Simulation summary

HISS+SOC gives Tl2SnMg2Te4 in C2/m a calculated E_g^dir of 1.520 eV and a directionally averaged hole effective mass (harmonic mean) of 0.287 m_e.
HSE06 gives Cu4Zn2Si2Se5S3 in P1 (shear strain of +4.5% between the [001] and [100] directions) a calculated E_g^dir of 2.073 eV.
HSE06 gives CaRuO4 in I41/a (under biaxial strain of -0.5% in the (001) plane) a calculated E_g^dir of 2.197 eV, a maximum site-projected spin moment of 0.949 Bohr magnetons, an energy relative to the unstrained structure of 0.338 meV atom⁻¹ and an avg. in-plane stress (+ = tension) of -0.824 GPa.
GW (G₀W₀@r2SCAN) predicts that Be3Cd2Zn2S7 in R3m has a calculated E_g^dir of 3.030 eV.
mTASK gives anti-Ruddlesden–Popper Ca4As2O in I4/mmm (on the lattice of Ca4P2O) a calculated E_g^dir of 2.770 eV.
r2SCAN+D4 gives MgCd2ZnO4 in R3m a calculated E_g^dir of 0.575 eV.
r²SCAN gives Cs5CuO2Te in P4/mmm a calculated E_g^dir of 0.952 eV.
r2SCAN+D3(BJ)-ATM predicts that CaSb2S3O in Cm has a calculated E_g^dir of 1.760 eV.
DD-r2SCANH predicts that rhombohedral Al4C3 has a calculated E_g^dir of 3.145 eV.
r2SCAN+D3(BJ)-ATM+SOC predicts that AlScIn2N4 in Cmmm has a calculated E_g^dir of 1.601 eV.
HSE06 gives ordered Sc0.75Al0.25N in Pm-3m (-2.25% [001] uniaxial strain, lateral dimensions fixed) a calculated E_g^dir of 1.331 eV, an energy relative to the unstrained structure of 7.951 meV atom⁻¹ and an applied uniaxial stress (σ > 0 for tension) of -10.76 GPa.
mBJ predicts that CdZn3Se4 in R3m (at 3 GPa) has a calculated E_g^dir of 2.362 eV. In the lab, CdZn3Se4 (alloy, F-43m) shows a band gap of 2.46 eV (film, 15 K, photoluminescence).